DFT results

formula & space group & case & theory & remark & result & experiment \\
\hline
MoO₉Re₂ & P3̄m1 & - & PET-MAD-S 1.6 (machine-learned potential) & - & elastic stiffness constant C44 189.0 GPa; max. Γ phonon freq. (computed cell) 1019 cm^-1; Hill-averaged Poisson ratio 0.284; longitudinal wave speed cL in a polycrystal 7.837 km s⁻¹; vt (polycrystal) 4.306 km s⁻¹; θD from the mean sound velocity 603.4 K & - \\
Ga2SeS & P-3m1 & neutral Ga vacancy (next to 1 Ga and 3 Se), 32-atom cell & PBE+D4 & doubtful: the moment doesn't fit the electron count, so bands are partly filled on this k-mesh & net spin magnetization integrated over the cell 0.778 Bohr magnetons; highest spin magnetic moment among all atomic sites 0.168 Bohr magnetons & - \\
ordered W₀.₈Mo₀.₂ & R3̄m & - & PBEsol & - & calculated bandgap 0.00 eV & - \\
PtRh (101̄0) surface & R3̄m & 6.3 Å film & PBEsol & - & average nearest-neighbor distance 2.632 angstrom; vertical distance between the film's topmost and bottommost nuclei 5.286 angstrom; separation of the closest pair of atoms 2.583 angstrom & - \\
InGa3Se4 & P3m1 & neutral Ga vacancy (site 3 of 3), 32-atom cell & PBE+D3(BJ) & - & mean radial displacement of the defect's first coordination shell (positive outward) -0.444 angstrom; largest displacement of a host atom 0.842 angstrom & - \\
ordered In₀.₂Al₀.₈P₀.₆As₀.₄ (112̄0) surface & R3m & 6.0 Å film & PBE & - & surface energy σ 0.76 J m-2 & - \\
Mg3ZnCd2Te6 & Cm & (010) surface, 20.4 Å film & r2SCAN & - & calculated direct band gap 2.130 eV & - \\
Br₂ClCsSr & Pm & - & PBEsol+SOC & doubtful: it includes the strain energy of another functional's geometry & formation energy per atom -2.19 eV/atom & - \\
CdHgTe2 & Pmc21 & (110) surface, 8.0 Å film & PBEsol & - & surface energy σ 0.18 J m-2 & - \\
ZrSiO4 & C2 & - & PBE & - & mean nearest-neighbour (NN) distance of zirconium for a coordination number of 4 1.950 angstrom & - \\
hexagonal close-packed Os & - & V_Os⁰ defect, 36-atom cell, from the pure elements & PET-MAD-S 1.6 (machine-learned potential) & - & ΔEf 3.13 eV & - \\
rutile O₂Ti & P4₂/mnm & Pd_Ti defect, 25% Pd & PBE+U & - & calculated occupied-unoccupied gap 0.339 eV & - \\
ordered Mg₀.₅Zn₀.₅O & P4/mmm & V_O⁰ defect (next to 4 Mg and 2 Zn), 32-atom cell & PBEsol & - & calculated maximum gap around the Fermi energy 1.502 eV; calculated occupied-unoccupied gap 1.502 eV & Mg0.5Zn0.5O (alloy): band gap 4.5 eV (film) \\
Cs₄F₁₂IrPt & P3̄m1 & Hᵢ⁰ defect, 36-atom cell & PBE & - & calculated maximum gap around the Fermi energy 0.441 eV; calculated occupied-unoccupied gap 0.000 eV & - \\
C₃Ge₂Si₅ & P3m1 & Si_C⁰ defect (site 1 of 3), 30-atom cell, from the pure elements & PET-MAD-S 1.6 (machine-learned potential) & - & ΔEf 0.53 eV & - \\
A15 SiV₃ & Pm3̄n & - & PBEsol & - & D(E) averaged from about 0.4 eV below to about 0.4 eV above EF 1.249 states/eV per atom & - \\
TaSn3Se8 & C2/m & - & rev-vdW-DF2 & - & atomic volume 26.0 Å3/atom & - \\
CdCu2 & I41/amd & - & r2SCAN & - & D(E) averaged from about 0.4 eV below to about 0.4 eV above EF 0.338 states/eV per atom & - \\
Bi2Sb2STe5 & Pm & - & MACE-MPA-0+D3(BJ) (machine-learned potential) & - & formation energy per atom -0.22 eV/atom & - \\
ordered Hf₀.₅Ti₀.₅SeTe & P3m1 & Sb_Te defect (next to 3 Ti), 1 in 8 & r2SCAN+rVV10 & doubtful: it includes the strain energy of another functional's geometry & substitution energy E_sub 1.31 eV & - \\
cubic BaF₂ & - & V_F⁰ defect, 24-atom cell & HSE06@PBE & doubtful & net spin magnetization integrated over the cell 1 Bohr magnetons & - \\
AlInO₃ & R3c & - & MACE-MPA-0 (machine-learned potential) & without LO-TO splitting & top zone-centre optical mode 650 cm^-1 & - \\
ordered Sc₀.₇₅In₀.₂₅N (110) surface & P4/mmm & 11.3 Å film & PBEsol & - & surface energy σ 1.18 J m-2 & - \\
wurtzite AsIn (112̄0) surface & P6₃mc & 4.3 Å film & PBEsol & - & E_vac − E_CBM 3.59 eV & AsIn (F-43m): electron affinity 4.9 eV \\